| crystal | space group | method | result | experiment |
|---|---|---|---|---|
| tetragonal La₂FeCoSi₂ | No. 115 | PET-OMat-S (machine-learned potential) | Voigt–Reuss–Hill shear modulus 49.37 GPa; E_VRH 120.2 GPa; elastic modulus C11 181.2 GPa; elastic modulus C12 49.24 GPa; elastic modulus C13 28.42 GPa; elastic modulus C33 97.49 GPa | - |
| hexagonal Na₂Te | No. 194 | PBE+D4 | Voigt–Reuss–Hill shear modulus 8.02 GPa; E_VRH 21.52 GPa; elastic modulus C11 39.58 GPa; elastic modulus C12 31.11 GPa; elastic modulus C13 11.27 GPa | - |
| trigonal HgBe₇S₆Te₂ | No. 156 | SevenNet-0 (machine-learned potential) | Voigt–Reuss–Hill shear modulus 27.31 GPa; E_VRH 71.70 GPa; elastic modulus C11 92.53 GPa; elastic modulus C12 45.64 GPa; elastic modulus C13 41.61 GPa; elastic modulus C33 138.6 GPa | - |
| anatase HfO2 | I41/amd | MACE-MPA-0 (machine-learned potential) | Voigt–Reuss–Hill shear modulus 45.58 GPa; E_VRH 125.2 GPa; total-energy difference E − E_P42/nmc -42.03 meV/atom; VRH Poisson's ratio 0.373; longitudinal sound speed in the polycrystalline material 5.253 km s⁻¹; transverse wave speed c_T in a polycrystalline solid 2.361 km s⁻¹ | HfO2 (P21/c): shear modulus 109.2 GPa (powder, sonic resonance at room temperature); HfO2 (monoclinic, P21/c): Young's modulus 240 GPa (298 K); HfO2 (phase not stated): Poisson's ratio 0.25 (bulk value) |
| cubic SrZrO₃ | No. 221 | PBE | Voigt–Reuss–Hill shear modulus 88.91 GPa; E_VRH 222.3 GPa; elastic modulus C11 306.1 GPa; elastic modulus C12 69.49 GPa; elastic modulus C44 73.33 GPa | SrZrO3 (perovskite, Pnma): Young's modulus 170 GPa |
| cubic GaP | - | r2SCAN | Voigt–Reuss–Hill shear modulus 59.25 GPa; E_VRH 145.2 GPa; elastic modulus C11 143.1 GPa; elastic modulus C12 60.52 GPa; elastic modulus C44 75.51 GPa | shear modulus 55.3 GPa (isotropic average of measured elastic constants), Young's modulus 140 GPa, C11 141.2 GPa (zincblende, single crystal, 300 K, n-type, 1-8e16 cm-3), C12 62.53 GPa (zincblende, single crystal, 300 K, n-type, 1-8e16 cm-3), C44 70.33 GPa (single crystal, 300 K) |
| monoclinic TaWMoP₃ | No. 8 | PET-MAD-S 1.6 (machine-learned potential) | Voigt–Reuss–Hill shear modulus 117.9 GPa; E_VRH 296.2 GPa | - |
| hexagonal KSnAs | No. 186 | PBEsol | Voigt–Reuss–Hill shear modulus 16.97 GPa; E_VRH 42.26 GPa; elastic modulus C11 57.21 GPa; elastic modulus C12 18.84 GPa; elastic modulus C13 15.30 GPa | - |